Benchmark for YbCuGa3 (C2/m)

Volume
- calculated, PBE: 18.5 Å³/atom
- calculated, r2SCAN: 17.77 Å³/atom
- experiment: 18.91 Å³/atom (296 K, diffraction)